First-principles data

| formula | space group | case | functional | remark | result | measured |
|---|---|---|---|---|---|---|
| γ′-tetracobalt nitride | - | biaxially strained by +3% in the (111) plane, cell otherwise fixed | PBEsol | - | mean density of states in a window of roughly ±0.2 eV centred on EF 1.366 states/eV per atom; near-EF spin polarization -81.11 %; max. atomic spin moment ms 1.957 μB; energy difference ΔE with respect to the unstrained lattice 28.79 meV/atom; direction-averaged in-plane stress σip (positive for tension) 14.37 GPa | Co4N (Pm-3m): ordered moment = 1.43 μB (film, for Co, 300 K, XMCD) |
| ordered Ga0.25Al0.75P0.5As0.5 | R3m | in the GaAl3P2Sb2 lattice | r²SCANh | - | calculated bandgap energy 1.8 eV | - |
| Ge5Si | P-3m1 | - | PBEsol | - | wavenumber of the lowest-lying optical phonon at the Brillouin zone centre (negative if imaginary) 40.18 cm-1; mean κ_lat (T = 300 K) 35.14 W m⁻¹ K⁻¹; lattice contribution to the thermal conductivity normal to the c axis at room temperature 40.58 W m⁻¹ K⁻¹; κl,avg (300 K, no isotope scattering) 39.54 W m⁻¹ K⁻¹ | - |
| Cs4Na4Po3Te | I4mm | - | SCAN+rVV10 | doubtful: it includes the strain energy of another functional's geometry | enthalpy of formation -1.0 eV per atom | - |
| Hf4PtZn | Cmmm | - | HSE06 | without LO-TO splitting | highest phonon wavenumber at q = 0 (without LO–TO splitting) 180 cm-1 | - |
| InAsS4 | I-4 | - | PET-OMat-S (machine-learned potential) | - | enthalpy of formation -0.2 eV per atom | - |
| Hf2TiTaN | P4/mmm | - | r2SCAN | - | bulk elastic modulus 179 GPa | - |
| GaAl2B2N5 | Cm | +3.6% shear strain between [001] and [010] | PBEsol | without LO-TO splitting | highest phonon wavenumber at q = 0 (without LO–TO splitting) 995 cm-1 | - |
| L12 PdCu3 | Pm-3m | at 4.5 gigapascals | LDA | - | wavenumber of the lowest-lying optical phonon at the Brillouin zone centre (negative if imaginary) 162.2 cm-1 | - |
| ordered Cd0.5Zn0.5Se0.75Te0.25 | Pm | shear strain of +4.5% between the [001] and [010] directions | HSE06 | without LO-TO splitting | highest phonon wavenumber at q = 0 (without LO–TO splitting) 204 cm-1 | - |
| Y3LuAl4 | Im-3m | - | HSE06 | - | bulk elastic modulus 64 GPa | - |
| ordered In0.75Al0.25Sb0.5As0.5 | C2 | at 1 gigapascals | HSE06 | - | wavenumber of the lowest-lying optical phonon at the Brillouin zone centre (negative if imaginary) 51.81 cm-1 | - |
| cubic double perovskite Sr2MnWO6 | - | - | MACE-MPA-0 (machine-learned potential) | - | highest Γ-point phonon frequency of the simulation cell 814.4 cm-1 | - |
| HfZrCu4 | F-43m | - | r2SCAN | - | enthalpy of formation -0.1 eV per atom | - |
| In2S3 (diindium trisulfide) | R-3c | (10-10) plane strained biaxially by +1% | WC | without LO-TO splitting | highest phonon wavenumber at q = 0 (without LO–TO splitting) 332 cm-1 | unstrained In2S3 (beta, I41/amd): highest zone-centre phonon = 368 cm⁻¹ (300 K, Raman) |
| Y2IrSi | Amm2 | uniaxially strained by +2% along [001], zero transverse strain | PET-OMat-S (machine-learned potential) | - | wavenumber of the lowest-lying optical phonon at the Brillouin zone centre (negative if imaginary) 94.25 cm-1 | - |